Simulation summary

| Crystal | Space group | Case | Theory | Average volume per atom [A^3/atom] | experiment |
|---|---|---|---|---|---|
| HfZrO4 | I41/a | -0.5% biaxial strain in the (001) plane | MACE-MPA-0 (machine-learned potential) | 11.5 | - |
| tetragonal AgGaTe2 | I-42d | - | DFT-PBEsol | 29.8 | volume 29.51 Å³/atom (diffraction) |
| tetragonal CsNaPo | P4/nmm | - | DFT-PBEsol | 41.6 | - |
| tetragonal EuMg2Au2 | I4/mmm | - | DFT-PBEsol | 22.2 | - |
| trigonal Sn2PtS6 | P-3m1 | - | r2SCAN+D3(BJ) | 21.5 | - |
| orthorhombic Cd2HgZnSe4 | Imm2 | - | DFT-r2SCAN | 27.4 | - |
| monoclinic C10H8N2S2 | P21/c | pressurized to 3 GPa | r2SCAN+D3(BJ) | 9.1 | C10H8N2S2 (P21/c) at ambient pressure: volume 10.94 Å³/atom (153 K, diffraction) |
| tetragonal Hf4ZrFe5 | P4/mmm | - | DFT-HSE06 | 15.5 | - |
| tetragonal Zn2GeTe4 | I-42m | - | DFT-r2SCAN | 31.0 | - |
| tetragonal Hf3Ge2 | P4/mbm | (001) biaxial strain, ε = -1.2% | SG4 | 18.1 | - |
| K2SrTa2O7 | I4/mmm | - | optB88-vdW | 14.5 | volume 14.42 Å³/atom (diffraction) |
| C5H10N10O2 | P-1 | at 2 GPa | HSE06+D3 | 9.2 | C5H10N10O2 (P-1) at ambient pressure: volume 10.41 Å³/atom (100 K, diffraction) |